DFT results

At the DFT (PBEsol) level, MgPb₂ZnTe₄ in I4̄ shows a lattice parameter a of 6.864 Å, a unit cell dimension c of 12.79 Å, a crystal density of 5.592 g/cm^3 and an average nearest-neighbour interatomic distance of 2.781 Å.
According to hybrid DFT (HSE06), magnesium telluride in R3m has a lattice parameter a of 4.575 Å, a unit cell dimension c of 33.53 Å, a crystal density of 3.736 g/cm^3 and an average nearest-neighbour interatomic distance of 2.798 Å. In the lab, MgTe (hexagonal, P63mc) shows a density of 3.86 g/cm³.
At the DFT (PBEsol) level, BiSbSeTe₂ in C2 (at 1 GPa) shows a lattice parameter a of 10.63 Å, a cell parameter along the b axis of 7.743 Å, a unit cell dimension c of 7.439 Å, a crystal density of 7.506 g/cm^3, an average nearest-neighbour interatomic distance of 2.828 Å and a shortest Te–neighbor distance in the first coordination shell of 2.905 Å.
At the DFT (PBEsol) level, PtNi₇ in Cmmm (+2.4% biaxial strain in the (001) plane) shows a lattice parameter a of 5.128 Å, a cell parameter along the b axis of 10.24 Å, a unit cell dimension c of 3.420 Å, a crystal density of 11.21 g/cm^3, an average nearest-neighbour interatomic distance of 2.461 Å and a shortest Ni–neighbor distance in the first coordination shell of 2.444 Å.
At the r²SCAN+D3(BJ) level, TaW3Se8 in Pmm2 (-1.6% biaxial strain in the (010) plane) shows a lattice parameter a of 3.286 Å, a cell parameter along the b axis of 13.04 Å, a unit cell dimension c of 5.694 Å, a crystal density of 9.287 g/cm^3, an average nearest-neighbour interatomic distance of 2.529 Å and a shortest W–neighbor distance in the first coordination shell of 2.521 Å.
At the hybrid DFT (HSE06) level, Zn4SiGe3O12 in Cm shows a lattice parameter a of 14.03 Å, a cell parameter along the b axis of 5.642 Å, a unit cell dimension c of 10.19 Å, a crystal density of 4.183 g/cm^3, an average nearest-neighbour interatomic distance of 1.752 Å and an angle between the a and c axes of the conventional cell of 136.5 degrees.
According to hybrid DFT (HSE06), K₃BAs₂ in C2/c has a lattice parameter a of 9.721 Å, a cell parameter along the b axis of 9.128 Å, a unit cell dimension c of 9.137 Å, a crystal density of 2.437 g/cm^3, an average nearest-neighbour interatomic distance of 2.524 Å and an angle between the a and c axes of the conventional cell of 110.9 degrees. In experiments on it, the density is 2.464 g/cm³ (monoclinic, calculated from X-ray cell).
According to DFT (r2SCAN), La₃NbO₇ in Pnma (+1.2% biaxial strain in the (100) plane) has a lattice parameter a of 7.694 Å, a cell parameter along the b axis of 11.30 Å, a unit cell dimension c of 7.777 Å, a crystal density of 6.104 g/cm^3, an average nearest-neighbour interatomic distance of 2.168 Å and a shortest O–neighbor distance in the first coordination shell of 1.931 Å. In the lab, La3NbO7 (Pnma) shows a = 7.747, b = 11.149, c = 7.611 Å (diffraction, on the paper's own axes).
According to DFT (PBEsol), Fe₂NiZnN in P4/mmm has a lattice parameter a of 3.709 Å, a unit cell dimension c of 3.770 Å, a crystal density of 7.995 g/cm^3 and an average nearest-neighbour interatomic distance of 2.014 Å.
At the r²SCAN+D3(BJ) level, C₁₀H₁₀F₆IN₂P in C2/m shows a lattice parameter a of 13.63 Å, a cell parameter along the b axis of 6.580 Å, a unit cell dimension c of 8.164 Å, a crystal density of 2.025 g/cm^3, an average nearest-neighbour interatomic distance of 1.263 Å and an angle between the a and c axes of the conventional cell of 105.6 degrees. Experimentally, it has a = 13.683, b = 6.749, c = 8.405 Å (single crystal, 170 K, single-crystal X-ray diffraction, on the paper's own axes).
At the DFT (PBEsol) level, tetragonal barium titanate shows a lattice parameter a of 3.959 Å, a unit cell dimension c of 4.037 Å, a crystal density of 6.119 g/cm^3, an average nearest-neighbour interatomic distance of 2.089 Å and a shortest Ti–neighbor distance in the first coordination shell of 1.850 Å. Experimentally, BaTiO3 (P4mm) has a = 3.994, c = 4.038 Å (tetragonal, powder, X-ray diffraction) and a density of 6.017 g/cm³.
At the DFT (r2SCAN) level, AlB₃P₄ in R3m shows a lattice parameter a of 3.349 Å, a unit cell dimension c of 33.73 Å, a crystal density of 2.787 g/cm^3 and an average nearest-neighbour interatomic distance of 2.007 Å.
At the DFT (r2SCAN) level, HfCoSi in Pnma (+2% biaxial strain in the (010) plane) shows a lattice parameter a of 6.488 Å, a cell parameter along the b axis of 3.746 Å, a unit cell dimension c of 7.157 Å, a crystal density of 10.14 g/cm^3, an average nearest-neighbour interatomic distance of 2.441 Å and a shortest Co–neighbor distance in the first coordination shell of 2.309 Å.
According to r²SCAN+D3(BJ), C5H4N2O2 in P21/m (at 2 GPa) has a lattice parameter a of 5.743 Å, a cell parameter along the b axis of 5.697 Å, a unit cell dimension c of 7.361 Å, a crystal density of 1.832 g/cm^3, an average nearest-neighbour interatomic distance of 1.155 Å and a shortest C–neighbor distance in the first coordination shell of 1.075 Å. As measured, C5H4N2O2 (P21/m) has a = 6.008, b = 6.352, c = 7.483 Å (single crystal, 293 K, single-crystal X-ray diffraction, on the paper's own axes).
At the DFT (PBEsol) level, TaNbMn in Imma (no spin) shows a lattice parameter a of 5.122 Å, a cell parameter along the b axis of 5.296 Å, a unit cell dimension c of 6.831 Å, a crystal density of 11.79 g/cm^3 and an average nearest-neighbour interatomic distance of 2.607 Å.
At the DFT (PBEsol) level, Mn₂FeCo in Imm2 shows a lattice parameter a of 2.757 Å, a cell parameter along the b axis of 3.949 Å, a unit cell dimension c of 7.889 Å, a crystal density of 8.687 g/cm^3 and an average nearest-neighbour interatomic distance of 2.392 Å.
At the DFT (r2SCAN) level, Pt₂Al in Pmma shows a lattice parameter a of 16.37 Å, a cell parameter along the b axis of 3.924 Å, a unit cell dimension c of 5.463 Å, a crystal density of 15.79 g/cm^3, an average nearest-neighbour interatomic distance of 2.600 Å and a shortest Al–neighbor distance in the first coordination shell of 2.520 Å. Measurements on it find a = 16.297, b = 3.921, c = 5.439 Å (on the paper's own axes).
According to DFT (r2SCAN), Nb₄Mo₃Ni₂ in P3̄m1 has a lattice parameter a of 4.433 Å, a unit cell dimension c of 8.291 Å, a crystal density of 9.144 g/cm^3, an average nearest-neighbour interatomic distance of 2.650 Å, a shortest Nb–neighbor distance in the first coordination shell of 2.655 Å and a longest Nb–neighbour distance in the first coordination sphere of 3.194 Å.
According to r²SCAN+D3(BJ), C₁₀H₁₂N₂ in Cc (at 1.5 GPa) has a lattice parameter a of 4.720 Å, a cell parameter along the b axis of 16.56 Å, a unit cell dimension c of 9.802 Å, a crystal density of 1.399 g/cm^3, an average nearest-neighbour interatomic distance of 1.126 Å and a shortest H–neighbor distance in the first coordination shell of 1.039 Å. In experiments on C10H12N2 (Cc), a = 5.113, b = 16.402, c = 10.171 Å (single crystal, 100 K, single-crystal X-ray diffraction, on the paper's own axes).
At the DFT (r2SCAN) level, NiCu₂Sn₄ in R3̄m (-3% biaxial strain in the (0001) plane) shows a lattice parameter a of 4.081 Å, a unit cell dimension c of 27.46 Å, a crystal density of 8.307 g/cm^3, an average nearest-neighbour interatomic distance of 2.574 Å, a shortest Ni–neighbor distance in the first coordination shell of 2.520 Å and a longest Ni–neighbour distance in the first coordination sphere of 2.613 Å.
At the DFT (r2SCAN) level, In₂B₂As₃Sb in Fmm2 (at 1 GPa) shows a lattice parameter a of 7.596 Å, a cell parameter along the b axis of 7.686 Å, a unit cell dimension c of 11.72 Å, a crystal density of 5.803 g/cm^3, an average nearest-neighbour interatomic distance of 2.293 Å and a shortest B–neighbor distance in the first coordination shell of 2.135 Å.
At the DFT (r2SCAN) level, InB₂ in P6/mmm shows a lattice parameter a of 3.129 Å, a unit cell dimension c of 4.172 Å, a crystal density of 6.404 g/cm^3 and an average nearest-neighbour interatomic distance of 2.124 Å.
According to DFT (r2SCAN), Fe11Si in Cmmm has a lattice parameter a of 4.031 Å, a cell parameter along the b axis of 12.12 Å, a unit cell dimension c of 5.671 Å, a crystal density of 7.703 g/cm^3, an average nearest-neighbour interatomic distance of 2.456 Å and a shortest Fe–neighbor distance in the first coordination shell of 2.451 Å.
According to DFT (PBE), HfNi₄P₂ in P4₂/mnm has a lattice parameter a of 6.911 Å and a unit cell dimension c of 3.561 Å.
At the DFT (r2SCAN) level, Ag₄Sn in C2/m shows a lattice parameter a of 9.264 Å, a cell parameter along the b axis of 4.254 Å, a unit cell dimension c of 6.539 Å, a crystal density of 9.890 g/cm^3, an average nearest-neighbour interatomic distance of 2.910 Å and an angle between the a and c axes of the conventional cell of 134.2 degrees. As measured, Ag4Sn (Mg type (hP2), P63/mmc) has a density of 10 g/cm³.
At the DFT (PBEsol) level, SrMnBi2 in I-4m2 shows a lattice parameter a of 4.503 Å, a unit cell dimension c of 22.36 Å, a crystal density of 8.213 g/cm^3, an average nearest-neighbour interatomic distance of 3.046 Å, a shortest Mn–neighbor distance in the first coordination shell of 2.781 Å and a longest Mn–neighbour distance in the first coordination sphere of 2.781 Å.
At the r²SCAN+rVV10 level, Cu2CrSe4 in I-42m shows a lattice parameter a of 5.387 Å, a unit cell dimension c of 10.54 Å, a crystal density of 5.374 g/cm^3, an average nearest-neighbour interatomic distance of 2.293 Å, a shortest Cu–neighbor distance in the first coordination shell of 2.363 Å and a longest Cu–neighbour distance in the first coordination sphere of 2.363 Å.
At the hybrid DFT (HSE06) level, CdH12TeO9 in R3 (at 3 GPa) shows a lattice parameter a of 9.098 Å, a unit cell dimension c of 8.644 Å, a crystal density of 3.184 g/cm^3, an average nearest-neighbour interatomic distance of 1.161 Å, a shortest Cd–neighbor distance in the first coordination shell of 2.270 Å and a longest Cd–neighbour distance in the first coordination sphere of 2.302 Å.
At the DFT (r2SCAN) level, CdSr2RhO5 in Immm (-1.5% biaxial strain in the (001) plane) shows a lattice parameter a of 3.655 Å, a cell parameter along the b axis of 5.834 Å, a unit cell dimension c of 11.73 Å, a crystal density of 6.249 g/cm^3, an average nearest-neighbour interatomic distance of 2.153 Å and a shortest Cd–neighbor distance in the first coordination shell of 2.736 Å.
At the DFT (r2SCAN) level, Nb6AlGaC2 in Amm2 (+1% biaxial strain in the (010) plane) shows a lattice parameter a of 8.552 Å, a cell parameter along the b axis of 3.229 Å, a unit cell dimension c of 10.92 Å, a crystal density of 7.469 g/cm^3, an average nearest-neighbour interatomic distance of 2.298 Å and a shortest Nb–neighbor distance in the first coordination shell of 2.196 Å.
At the r²SCAN+rVV10 level, GeSb₄Se₇ in P3̄m1 shows a lattice parameter a of 4.019 Å, a unit cell dimension c of 22.53 Å, a crystal density of 5.861 g/cm^3, an average nearest-neighbour interatomic distance of 2.812 Å, a shortest Sb–neighbor distance in the first coordination shell of 2.788 Å and a longest Sb–neighbour distance in the first coordination sphere of 2.998 Å.
According to DFT (r2SCAN), Ba₄SbTe₂I in I4/mmm has a lattice parameter a of 7.076 Å, a unit cell dimension c of 14.30 Å, a crystal density of 4.885 g/cm^3 and an average nearest-neighbour interatomic distance of 3.476 Å.